1. Ir₃W (1 1 1) surface (space group No. 221), 6.7 Å thick: SOGGA WF 5.39 eV
2. Cu2Cr3SbSe8 (space group R-3m), neutral Se vacancy (next to 2 Cr, 1 Cu and 1 Sb), 28-atom cell, from the pure elements: r²SCAN+rVV10 (remark: doubtful: it includes the strain energy of another functional's geometry) formation enthalpy 2.20 eV
3. Bi₂ZnF₁₂, neutral bismuth vacancy (V_{Bi}) in a sheet, 30-site supercell: BEEF-vdW (remark: doubtful) ionization energy 10.06 eV
4. Zn₂IrSr (space group No. 194), aluminum substitutional on zinc (Al_{Zn}), substitution level 1/16: r²SCAN unit-cell parameter a 4.300 Å, c-axis length 10.80 Å, average of the 6 shortest interatomic distances from the doping site 2.559 Å, change in average atomic volume 0.605 %
5. Ni₂MgAs (0 1 0) surface (space group No. 63), 9.6 Å thick: r²SCAN mean nearest-neighbour distance 2.384 Å, film thickness measured between the outermost atomic centers 8.513 Å, shortest nearest-neighbor distance 2.247 Å
6. Mg₃CaC₄O₁₂ (space group No. 155), sulfur substitutional on oxygen (S_{O}) (site 2 of 3), substitution level 1/24: MACE-MPA-0 (machine-learned potential) substitutional energy 4.31 eV
7. half-Heusler VRuSb (space group F-43m), Ir substituting for Ru, 1 in 8: SCAN+rVV10 (remark: doubtful: the moment doesn't fit the electron count, so bands are partly filled on this k-mesh) net magnetic moment of the simulation cell (spin only) 0.777 Bohr magnetons, maximum local spin moment 0.161 Bohr magnetons
8. Ni3C (space group R-3c), Ta substituting for Ni, 1 in 24: PBEsol DOS near E_F (about ±0.4 eV) 0.599 states/eV per atom
9. Ga₂InBAs₄ (0 1 0) surface (space group No. 8), 5.9 Å thick: HSE03 ionization energy 5.31 eV
10. Pt₃W (1 0 0) surface (space group No. 59), 6.8 Å thick: PBEsol computed band-gap energy 0.00 eV
11. SnGaMn (0 0 1) surface (space group No. 139), 6.1 Å thick: PBEsol mean nearest-neighbour distance 2.690 Å, film thickness measured between the outermost atomic centers 4.207 Å, shortest nearest-neighbor distance 2.571 Å
12. Ag₂GeS₃ (space group No. 9): r²SCAN+D3(BJ)-ATM computed minimum direct band gap 0.925 eV; vs expt.: Ag2GeS3 (Cmc21): smallest direct gap 2.13 eV (powder, UV-vis diffuse reflectance)
13. PdPtMg₄Ge₂, (11-20)-cut slab, about 9 Å thick, with zinc in place of the outermost magnesium: r²SCAN DOS near E_F (about ±0.2 eV) 0.239 states/eV per atom
14. W2Co3Ni3 (space group R32), (10-10) surface, 5.8 Å film: r²SCAN net spin moment 0.64 μB/atom
15. AuV₂ (space group No. 12): MACE-MPA-0 (machine-learned potential) G_Hill 49.31 GPa, polycrystalline Young's modulus (Hill) 132.9 GPa, Poisson's ratio (Voigt–Reuss–Hill average) 0.348, polycrystalline longitudinal elastic wave velocity v_l 4.322 km/s, polycrystalline transverse sound velocity 2.088 km/s, Debye temperature from elastic constants 285.7 K
16. Rh3Cu (space group R-3m), (11-20) surface, 4.0 Å film: r²SCAN DOS near E_F (about ±0.2 eV) 1.679 states/eV per atom
17. Ag3SbF12 (space group P-1), neutral F interstitial, 32-atom cell, from the pure elements: PBEsol formation enthalpy -0.03 eV
18. PbGeSi₁₄C₄ (space group No. 1): r²SCAN crystallographic density D_x 3.581 g/cm3, mean nearest-neighbour distance 2.108 Å, unit-cell parameter a 6.225 Å, unit-cell edge length b 7.220 Å, c-axis length 8.158 Å, average nearest-neighbor distance around Ge (CN = 4) 2.165 Å
19. CdNa₆Ge₂ (space group No. 12), indium substitutional on cadmium (In_{Cd}), substitution level 1/4: PBEsol DOS near E_F (about ±0.4 eV) 0.237 states/eV per atom
20. InCuAgY (1 1 0) surface (space group No. 216), 7.1 Å thick: mTASK DOS near E_F (about ±0.2 eV) 0.567 states/eV per atom
21. Ir₅Ti₆ (space group No. 65), neutral iridium vacancy (V_{Ir}) (site 1 of 3), supercell size: 33 atoms, chemical potential limit: Ir-rich: HSE06 (remark: doubtful: it includes the strain energy of another functional's geometry) formation enthalpy 2.83 eV
22. Sn₄GaMg₃ (space group No. 47), neutral antisite tin on the gallium sublattice (Sn_{Ga}), 32-atom supercell, elemental reference states: LDA (remark: doubtful: it includes the strain energy of another functional's geometry) formation enthalpy 0.09 eV
23. WTe3 (space group P21/m): rVV10 DOS near E_F (about ±0.4 eV) 0.475 states/eV per atom
24. γ-MoC (space group No. 187), nitrogen substitutional on carbon (N_{C}), substitution level 1/18: LDA (remark: doubtful: it includes the strain energy of another functional's geometry) substitutional energy -2.04 eV
25. NiSb₂O₆ (1 0 0) surface (space group No. 136), 4.7 Å thick: HSE06 mean nearest-neighbour distance 1.923 Å, film thickness measured between the outermost atomic centers 4.402 Å, shortest nearest-neighbor distance 1.863 Å
26. ordered Cd₀.₇₅Hg₀.₂₅Te (space group No. 25): r²SCAN computed largest energy gap near the Fermi level 0.691 eV, computed E_gap (HOMO-LUMO) 0.691 eV; vs expt.: Cd0.75Hg0.25Te (alloy, F-43m): optical gap 1.03 eV (film, electrodeposited, annealed at 300 C, optical absorption)
27. Al₃PtCa₂ (space group No. 166), neutral antisite calcium on the aluminum sublattice (Ca_{Al}), 24-atom supercell, elemental reference states: MS-B86bl (remark: doubtful: it includes the strain energy of another functional's geometry) formation enthalpy 2.18 eV
28. NbWMo6 (space group P4/mmm), neutral Mo-on-Nb antisite, 32-atom cell: r²SCAN DOS near E_F (about ±0.4 eV) 0.504 states/eV per atom
29. Ba3SiO5 (space group I4/mcm), Be substituting for Si, 1 in 4: DSH (remark: doubtful) computed largest energy gap near the Fermi level 3.643 eV
30. AlCuIrTi (space group No. 216), nickel substitutional on iridium (Ni_{Ir}), substitution level 1/8: AM05 (remark: doubtful: it includes the strain energy of another functional's geometry) substitutional energy 0.68 eV
31. MgB₂C₂ (space group No. 58), neutral magnesium vacancy (V_{Mg}), 60-atom supercell, elemental reference states: HSE06 (remark: doubtful: it includes the strain energy of another functional's geometry) formation enthalpy 3.63 eV
32. BaSnO3 (space group P4/mmm), neutral O vacancy (site 2 of 2), under -3% of biaxial strain in the (001) plane, 30-atom cell: HSE06@PBE computed largest energy gap near the Fermi level 2.518 eV, computed E_gap (HOMO-LUMO) 2.518 eV; vs expt.: undoped BaSnO3 (cubic perovskite, Pm-3m): band gap 2.99 eV (single crystal, 300 K, optical absorption)